Calculations on SmMn2Sn2 (I4/mmm) with PBEsol+U (remark: not the ground state) yield a magnetic moment of 2.41 μB/atom.
With HSE12, we obtain for HfVSn2S8 (P3m1) a magnetic moment of 0.08 μB/atom.
With SOGGA, we obtain for cubic CoRhAl (F-43m) a magnetic moment of 0.67 μB/atom.
Calculations on V4Fe5Ge (P4/mmm) with WC yield a magnetic moment of 0.31 μB/atom.
With GGA-PBEsol, we obtain for tetragonal CaFe2Si2 (I4/mmm) (-3% uniaxial deformation along [001]) a magnetic moment of 0.00 μB/atom.
With LDA, we obtain for D019 MoCo3 (P63/mmc) (-2% uniaxial strain along [1-100]) a magnetic moment of 0.07 μB/atom.
Calculations on monoclinic CrPTe3 (C2/m) ((001)-plane biaxial strain: -2%) with rev-vdW-DF2 yield a magnetic moment of 0.55 μB/atom.
With TASK, we obtain for monoclinic Mo2Br7Cl (Cm) a magnetic moment of 0.20 μB/atom.
Calculations on FePt2Rh (I-4m2) with vdW-DF-cx yield a magnetic moment of 0.88 μB/atom.
Calculations on orthorhombic Co2Pt (Cmcm) (spiral magnetic structure, 90° turn angle) with GGA-PBEsol yield a magnetic moment of 0.00 μB/atom.
With r²SCAN, we obtain for orthorhombic TaNbMn (Imma) (FM spin arrangement) a magnetic moment of 0.37 μB/atom.
With GGA-PBEsol, we obtain for cubic Fe3Rh (Fm-3m) a magnetic moment of 2.27 μB/atom. As measured, Fe0.75Rh0.25 (alloy) has a saturation moment per atom of 2.39 μB (0 K).
Calculations on Sr3Cr2O8 (R-3m) with LDA yield a magnetic moment of 0.15 μB/atom. In the lab, Sr3Cr2O8 (monoclinic, orbitally ordered, C2/c) shows a saturation moment per atom of 0.1515 μB (single crystal, in a saturating field, 1.5 K, pulsed high-field magnetisation).
With DD-r2SCANH, we obtain for alpha-O (C2/m) (started as C2/m) a magnetic moment of 1.00 μB/atom.
Calculations on CrCo2Ni9 (P4/mmm) with HISS yield a magnetic moment of 1.12 μB/atom.
Calculations on IrF4 (Fdd2) (at 5 GPa) with HSE12s yield a magnetic moment of 0.20 μB/atom.